HSE06 predicts that ordered ZnGa0.5Al0.5 (C2/m) (under biaxial strain of -1.2% in the (001) plane) (remark: doubtful: it relaxed to a cell whose proportions differ from the given one's by over 8%) has a density of states within about 0.2 eV of the Fermi level of 0.276 states/eV per atom, a mean Fermi velocity of 14.80 10⁵ m/s, an energy relative to the unstrained cell of 2.595 meV/atom and a mean in-plane stress, positive in tension of -2.141 GPa. WC predicts that Ni4Sn3In (Cm) has a density of states within about 0.2 eV of the Fermi level of 0.492 states/eV per atom. HSE12s+SOC predicts that ZrPtAl (P-62m) (-3% uniaxial strain along [1-100], other dimensions held) (remark: doubtful: the average over energy may be far from the value at the Fermi level itself, and can even change the other way) has a density of states within about 0.2 eV of the Fermi level of 0.517 states/eV per atom. vdW-DF2 gives Y8ON (C2) (+3% biaxial strain in (010), no Poisson relaxation) a density of states within about 0.2 eV of the Fermi level of 1.429 states/eV per atom. WC gives Co4PdCu (P-6) a density of states within about 0.2 eV of the Fermi level of 0.920 states/eV per atom, a spin polarisation near the Fermi level of -68.84 % and a largest spin moment on one atom of 1.766 μB. PBEsol predicts that TiPt3 (Pmmn) (lattice fixed to that of TiAu3) (remark: doubtful: the average over energy may be far from the value at the Fermi level itself, and can even change the other way) has a density of states within about 0.2 eV of the Fermi level of 0.536 states/eV per atom. r²SCAN+rVV10 gives Sn3ZrO (Pm-3m) a density of states within about 0.2 eV of the Fermi level of 0.408 states/eV per atom. r²SCAN predicts that Ti8Ir (I4/mmm) (P = 12 GPa) has a density of states within about 0.2 eV of the Fermi level of 1.530 states/eV per atom. MS-B86bl predicts that Mg2Sc6O (Fm-3m) has a density of states within about 0.2 eV of the Fermi level of 0.991 states/eV per atom. WC predicts that PdNi2Si2 (I4/mmm) (at 2 GPa) has a density of states within about 0.2 eV of the Fermi level of 0.603 states/eV per atom. PBEsol gives Cu4ZnGa3 (R-3m) a density of states within about 0.2 eV of the Fermi level of 0.288 states/eV per atom. LDA gives Rb2PdPtO4 (Amm2) (under biaxial strain of -1.2% in the (100) plane) a density of states within about 0.2 eV of the Fermi level of 0.703 states/eV per atom, an energy relative to the unstrained cell of 1.444 meV/atom and a mean in-plane stress, positive in tension of -0.951 GPa. AM05 gives KPdF3 (Pm-3m) a density of states within about 0.2 eV of the Fermi level of 0.264 states/eV per atom. rSCAN predicts that Sc2RuPt (Fm-3m) has a density of states within about 0.2 eV of the Fermi level of 0.267 states/eV per atom and a mean Fermi velocity of 5.550 10⁵ m/s. r²SCAN predicts that Nb3In (Pm-3n) (+2% biaxial strain in the (001) plane) has a density of states within about 0.2 eV of the Fermi level of 1.427 states/eV per atom, an energy relative to the unstrained cell of 9.765 meV/atom and a mean in-plane stress, positive in tension of 4.375 GPa. r²SCAN predicts that TaV7 (I4/mmm) (+1.5% shear strain between [001] and [100]) has a density of states within about 0.2 eV of the Fermi level of 1.680 states/eV per atom, an energy relative to the unstrained cell of 0.098 meV/atom and a shear stress of 0.188 GPa. PBEsol predicts that NpAl3 (Pm-3m) (remark: not the ground state) has a density of states within about 0.2 eV of the Fermi level of 1.884 states/eV per atom, a mean Fermi velocity of 1.254 10⁵ m/s, a spin polarisation near the Fermi level of 72.86 % and a largest spin moment on one atom of 3.314 μB. Measurements on NpAl3 (Pm-3m) find an ordered moment of 1.3 μB (for Np, roughly, at a low temperature, by neutron diffraction and Mössbauer spectroscopy, on a polycrystal). optB88-vdW gives palladium monotelluride (Fm-3m) (+1.5% biaxial strain in (001), no Poisson relaxation) a density of states within about 0.2 eV of the Fermi level of 0.680 states/eV per atom, a mean Fermi velocity of 8.885 10⁵ m/s, an energy relative to the unstrained cell of 6.932 meV/atom and a mean in-plane stress, positive in tension of 3.041 GPa. LDA gives CaAuGa6 (P4/mmm) (under biaxial strain of +3% in the (001) plane) (remark: doubtful: the k-mesh, or the interpolation on it, may be too coarse) a density of states within about 0.2 eV of the Fermi level of 0.320 states/eV per atom. HSE06 gives NiAs-type aluminum arsenide (P6_3/mmc) (under biaxial strain of -2% in the (0001) plane) a density of states within about 0.2 eV of the Fermi level of 0.165 states/eV per atom, a mean Fermi velocity of 6.696 10⁵ m/s and a mean in-plane stress, positive in tension of -3.816 GPa. rMS-RPBEl predicts that Sc2Ni6B (Fm-3m) (uniaxial strain ε = +0.8% along [110]) has a density of states within about 0.2 eV of the Fermi level of 0.665 states/eV per atom. LDA predicts that HfZrZn2Ga4 (I4/mmm) (-0.5% biaxial strain in the (110) plane) has a density of states within about 0.2 eV of the Fermi level of 0.278 states/eV per atom. rev-vdW-DF2 gives aluminum monoselenide (Fm-3m) a density of states within about 0.2 eV of the Fermi level of 0.463 states/eV per atom and a mean Fermi velocity of 8.345 10⁵ m/s. PBEsol predicts that HfRh5 (Cmmm) (under biaxial strain of +1.5% in the (100) plane) has a density of states within about 0.2 eV of the Fermi level of 1.167 states/eV per atom, an energy relative to the unstrained cell of 7.039 meV/atom and a mean in-plane stress, positive in tension of 5.161 GPa. r²SCAN+rVV10 predicts that NbCoCu4 (F-43m) (under biaxial strain of -1.5% in the (001) plane) (remark: doubtful: the average over energy may be far from the value at the Fermi level itself, and can even change the other way) has a density of states within about 0.2 eV of the Fermi level of 0.370 states/eV per atom. rMS-RPBEl predicts that AlNb2Mo (Immm) has a density of states within about 0.2 eV of the Fermi level of 0.815 states/eV per atom and a mean Fermi velocity of 3.079 10⁵ m/s. LDA gives In3Te4 (R-3m) (uniaxial strain ε = +1.6% along [1-100]) a density of states within about 0.2 eV of the Fermi level of 0.216 states/eV per atom. AM05 gives YTiPt6 (P4/mmm) a density of states within about 0.2 eV of the Fermi level of 0.497 states/eV per atom. r²SCAN gives CeRuAsO (P4/nmm) a density of states within about 0.2 eV of the Fermi level of 0.603 states/eV per atom, a spin polarisation near the Fermi level of 63.84 %, a shear modulus (Hill average) of 56.64 GPa, a Young's modulus (Hill average) of 144.2 GPa, an elastic constant C11 of 220.7 GPa and an elastic constant C12 of 93.31 GPa. HISS gives LaErCu2Si2 (P-3m1) a density of states within about 0.2 eV of the Fermi level of 0.194 states/eV per atom, a spin polarisation near the Fermi level of 12.04 % and a largest spin moment on one atom of 3.024 μB. r²SCAN predicts that Nb2C (P-3m1) (+2% biaxial strain in the (11-20) plane, other dimensions held) has a density of states within about 0.2 eV of the Fermi level of 0.320 states/eV per atom, a mean Fermi velocity of 3.298 10⁵ m/s, an energy relative to the unstrained cell of 18.77 meV/atom and a mean in-plane stress, positive in tension of 10.10 GPa. HSE06 gives C15 NbCo2 (uniaxial strain ε = -2.4% along [111]) a density of states within about 0.2 eV of the Fermi level of 0.782 states/eV per atom.